Simulation summary

crystal & symmetry & system & theory & remark & result & expt. \\
\hline
InV$_{2}$FeN & P4/mmm & 120-degree spiral spin configuration & PBEsol & - & largest local magnetic moment (spin contribution) 1.264 Bohr magnetons; relative energy ΔE (FM start = 0) 107.6 meV per Fe atom; N(E) within ~0.4 eV of E$_{F}$ 1.107 states/eV per atom & - \\
Ni$_{4}$Rh & I4/mmm & under biaxial strain of +2% in the (001) plane & rVV10 & - & N(E) within ~0.2 eV of E$_{F}$ 1.646 states/eV per atom; spin polarisation of the electronic states near the Fermi level -61.43 %; largest local magnetic moment (spin contribution) 0.763 Bohr magnetons; m$_{L}$ (most magnetic element) 0.064 Bohr magnetons; strain energy 6.513 meV/atom; mean in-plane normal stress in the tension-positive convention 3.927 GPa & - \\
Cu2Sb-type MnAlGe & P4/nmm & -2.25% biaxial strain in the (001) plane & optB88-vdW & - & magnetic moment 0.61 μ_B/atom & MnAlGe (P4/nmm): net moment 0.567 μB/atom (extrapolated to 0 K, by magnetisation measurements, on a single crystal) \\
Ni$_{3}$CrTe$_{4}$ & R3m & FM configuration & r²SCAN & - & magnetic moment 0.19 μ_B/atom & - \\
GeSi5 & C222 & -1.5% biaxial strain in the (001) plane & Tersoff (force field) & - & volume 20.1 A^3/atom & - \\
NbTaC$_{2}$ & P$\bar{6}$m2 & at 10 gigapascals & r²SCAN & - & relative volume variation -2.900 % & - \\
GaInRb$_{2}$As$_{2}$O & Cm & at 3 gigapascals & GLLB-SC & doubtful & hole eff. mass (directional harmonic avg.) 0.464 m_e & - \\
Cd$_{4}$SnSe$_{4}$Te & R3m & - & r²SCAN & - & a-axis length 4.119 Å; cell length c 50.50 Å; ρ$_{calc}$ 6.793 g cm⁻³; mean nearest-neighbour distance 2.882 Å; smallest first-neighbour distance of selenium 2.827 Å; longest Se–X distance (X = first-shell neighbor) 2.966 Å & - \\